Crystal  Symmetry  Functional  Volume [Å³/atom]  experiment
V4CoRh5Pt2  C2/m  optPBE-vdW  13.8  -
Mg2NbSb3  Cmcm  LDA  23.4  -
Heusler TiNi2Sn  -  r2SCAN+rVV10  13.8  volume 14.11 Å³/atom (diffraction)
Y2PtAg  P4/mmm  r²SCAN  22.4  -
CsRb2Ag3Sb2  R-3m  r²SCAN  34.9  -
Li2ZnSiSeSTe2  P1  r²SCAN  24.4  -
In3Al3GaP2As5  Cm  HSE06  24.4  -
Hf4Ta4GaSi3  P2  PBEsol  17.1  -
SrCaAg2F8  I422  SevenNet-l3i5 (machine-learned potential)  15.2  -
Ag4MoWO8  F-43m  HSE06  14.9  -
TiSi3C4  Cm  HSE06  10.9  -
MnNiZn4Cd2  P4/mmm  PBEsol  14.5  -
Cd2HgS3  Imm2  PET-OMAD-S (machine-learned potential)  24.9  -
Hf7ZrSi2C4  Cm  PET-MAD-S 1.6 (machine-learned potential)  15.4  -
ZrTiV4Ge4  P4/m  PET-OMat-S (machine-learned potential)  15.4  -
MnRhCoSi  F-43m  PBEsol  11.9  -